{"formula": "InGaNAs", "sg": "P3m1", "case": "-1% biaxial strain in the (0001) plane", "xc": "DFT (PBEsol)", "volume per atom [Å³/atom]": 18.6}
{"formula": "MoGeSi", "sg": "I4mm", "case": "-1.2% biaxial strain in the (110) plane", "xc": "DFT (PBEsol)", "volume per atom [Å³/atom]": 13.8}
{"formula": "YLuO3", "sg": "P3m1", "case": "+3.6% biaxial strain in the (0001) plane", "xc": "PET-OMAD-S (machine-learned potential)", "volume per atom [Å³/atom]": 13.1}
{"formula": "bronze-phase titanium dioxide", "xc": "GFN1-xTB (tight binding)", "volume per atom [Å³/atom]": 10.6, "experimental value": "TiO2 (P42/mnm): volume = 10.41 Å³/atom (diffraction)"}
{"formula": "PbGe2Se3", "sg": "Immm", "xc": "DFT (PBEsol)", "volume per atom [Å³/atom]": 23.9}
{"formula": "HfO2", "sg": "Pca21", "xc": "PET-MAD-S 1.6 (machine-learned potential)", "volume per atom [Å³/atom]": 11.1, "experimental value": "HfO2 (P21/c): volume = 11.53 Å³/atom (diffraction)"}
{"formula": "Li9P2N", "sg": "R-3m", "case": "-3% biaxial strain in the (10-10) plane", "xc": "DFT (PBEsol)", "volume per atom [Å³/atom]": 15.4}
{"formula": "GeSn3Zn2O6", "sg": "P4mm", "xc": "rev-vdW-DF2", "volume per atom [Å³/atom]": 17.0}
{"formula": "Pb2TiSiO6", "sg": "P4/mmm", "xc": "DFT (PBEsol)", "volume per atom [Å³/atom]": 11.2}
{"formula": "MgAg2SiS4", "sg": "I-4", "case": "+3% biaxial strain in the (001) plane", "xc": "SevenNet-0 (machine-learned potential)", "volume per atom [Å³/atom]": 22.6}
{"formula": "CdHgSTe", "sg": "Pmm2", "case": "-1% biaxial strain in the (001) plane", "xc": "DFT (r2SCAN)", "volume per atom [Å³/atom]": 30.2}
{"formula": "cubic cesium cadmium chloride", "case": "-3% biaxial strain in the (001) plane", "xc": "DFT (PBEsol)", "volume per atom [Å³/atom]": 27.2, "experimental value": "unstrained CsCdCl3 (Pm-3m): volume = 28.12 Å³/atom (diffraction)"}
{"formula": "MgCd2CuS4", "sg": "P3m1", "xc": "PET-OMat-S (machine-learned potential)", "volume per atom [Å³/atom]": 23.2}
{"formula": "PbCdSSe", "sg": "R3m", "case": "+2% biaxial strain in the (11-20) plane", "xc": "PET-OMAD-S (machine-learned potential)", "volume per atom [Å³/atom]": 24.3}
{"formula": "NiAl2", "sg": "P-3m1", "xc": "DFT (PBEsol)", "volume per atom [Å³/atom]": 13.5}
{"formula": "BeHgZn2S4", "sg": "P3m1", "xc": "MACE-MPA-0 (machine-learned potential)", "volume per atom [Å³/atom]": 20.2}
{"formula": "hexagonal close-packed platinum", "xc": "MEAM (force field)", "volume per atom [Å³/atom]": 15.0, "experimental value": "Pt (Fm-3m): volume = 15.09 Å³/atom (diffraction)"}
{"formula": "PbSiPAs", "sg": "R3m", "xc": "DFT (LDA)", "volume per atom [Å³/atom]": 22.6}
{"formula": "PbGeCSi", "sg": "P3m1", "case": "at 3 GPa", "xc": "DFT (LDA)", "volume per atom [Å³/atom]": 18.2}
{"formula": "Er2CoO4", "sg": "Cmce", "xc": "PBE+U", "volume per atom [Å³/atom]": 12.3}
{"formula": "MgZnAl4O8", "sg": "F-43m", "case": "+2.25% biaxial strain in the (001) plane", "xc": "rigid-ion Morse (force field)", "volume per atom [Å³/atom]": 9.5}
{"formula": "BAl7N8", "sg": "Cm", "xc": "MACE-MPA-0 (machine-learned potential)", "volume per atom [Å³/atom]": 10.0}
{"formula": "Y4Sb2Te3", "sg": "P-43m", "case": "at 4 GPa", "xc": "DFT (PBE)", "volume per atom [Å³/atom]": 36.1}
{"formula": "anti-CdI2-type ditungsten carbide", "xc": "DFT (PBEsol)", "volume per atom [Å³/atom]": 12.3}
{"formula": "CSi7", "sg": "Amm2", "case": "+1% uniaxial strain along [010]", "xc": "GFN1-xTB (tight binding)", "volume per atom [Å³/atom]": 19.1}
{"formula": "In4P2AsSb", "sg": "Pmm2", "case": "+1.5% uniaxial strain along [010]", "xc": "PET-OMAD-S (machine-learned potential)", "volume per atom [Å³/atom]": 28.4}
{"formula": "Pt7Rh", "sg": "P4/mmm", "xc": "MACE-MPA-0 (machine-learned potential)", "volume per atom [Å³/atom]": 15.8}
{"formula": "ZnSbCoO4", "sg": "P4_322", "xc": "PBE+U", "volume per atom [Å³/atom]": 12.6}
{"formula": "tantalum tetratelluride", "sg": "P4/mcc", "xc": "DFT (r2SCAN)", "volume per atom [Å³/atom]": 30.4, "experimental value": "TaTe4 (P4cc): volume = 28.89 Å³/atom (diffraction)"}
{"formula": "hcp Ta", "sg": "P63/mmc", "xc": "DFT (LDA)", "volume per atom [Å³/atom]": 17.6, "experimental value": "Ta (P-421m): volume = 18.41 Å³/atom (diffraction)"}
{"formula": "rock-salt ScN", "sg": "Fm-3m", "xc": "revTPSS", "volume per atom [Å³/atom]": 11.5, "experimental value": "volume = 10.94 Å³/atom (diffraction)"}
{"formula": "AlGa2P3", "sg": "P3m1", "xc": "GFN1-xTB (tight binding)", "volume per atom [Å³/atom]": 22.1}